Zn3Zr2O7 in Cmc21, orthorhombic / r²SCAN+rVV10 / volume per atom: 11.4 Å³ per atom
Na4Sr2TiAs4 in Cmc21, orthorhombic / HSE06 hybrid DFT / theoretical minimum direct energy gap: 2.11 eV / mass density: 3.38 g/cm3 / ΔE vs. competing phases: -16 meV atom⁻¹
AgIn5S8 in F-43m / r2SCAN meta-GGA / lattice thermal conductivity along the a axis at room temperature from the Boltzmann transport equation with r2SCAN: 2.30 W/mK / b-axis κl at room temperature obtained by solving the BTE with the r²SCAN functional: 2.30 W/mK / phonon thermal conductivity along the c axis at room temperature from r2SCAN Boltzmann transport calculations: 2.30 W/mK / κ-weighted median phonon MFP (r2SCAN, BTE, 300 K): 61.5 nm / average LTC at room temperature excluding isotope scattering, from r2SCAN Boltzmann transport calculations: 2.30 W/mK / τ_4ph⁻¹/τ_tot⁻¹ for heat-carrying modes (r2SCAN-BTE, T = 300 K): 9.4 %; vs measured: AgIn5S8 (alloy, Fd-3m): thermal conductivity 2.6 W/(m K) (300 K, absolute steady-state method)
stannite CuZn2InSe4 / r2SCAN meta-GGA / bulk modulus K: 63 GPa
Zr2NiAl3 in R-3m, rhombohedral / GGA-PBEsol / bulk modulus K: 132 GPa
Ta2O2(Se2O5)(SeO3)2 in Pc, monoclinic / TASK / theoretical Eg^dir − Eg (TASK): 0.00 eV
ZnTiN2 in Pna21, orthorhombic, (100) surface plane / r2SCAN meta-GGA / valence band maximum below the vacuum level: 4.49 eV
IrPt4 in R-3m, rhombohedral, (0001) surface plane / r2SCAN meta-GGA / electron work function: 5.59 eV
SrAlTaO5 in C2/c, monoclinic, (110) surface plane / r2SCAN meta-GGA / surface formation energy: 1.23 J m⁻²
BaPd2Zn2 in Fddd, orthorhombic / r2SCAN meta-GGA / bulk modulus K: 49 GPa
CdV2O6 in Pbcn / r2SCAN meta-GGA / bulk modulus K: 134 GPa
LiInTeS in I212121, orthorhombic / r²SCAN+rVV10 / magnetic moment per atom: 0.00 μB per atom
ZnIn2SnP4 in I-4, tetragonal / DD-RSH-CAM with spin-orbit coupling / theoretical DD-RSH-CAM minimum direct gap minus fundamental gap: 0.00 eV
B20 RuSi, temperature: 600, doping: 21 / a constant relaxation time in r²SCAN with spin-orbit coupling / thermoelectric power for 10²¹ electrons/cm³ at 600 K assuming a constant relaxation time: -227 μV K⁻¹ / p-type Seebeck coefficient S (CRTA, p = 10²¹ cm⁻³, T = 600 K): 183.6 μV K⁻¹
Ag2InGaO4 in P-3m1, trigonal / ensemble Monte Carlo (on r²SCAN's valleys corrected by HSE06) (remark: still rising where the simulation ends) / electron peak velocity v_peak at 600 K: 1.778 10⁷ cm/s
Sc2BiSe in P63/mmc, hexagonal / r2SCAN meta-GGA / bulk modulus K: 73 GPa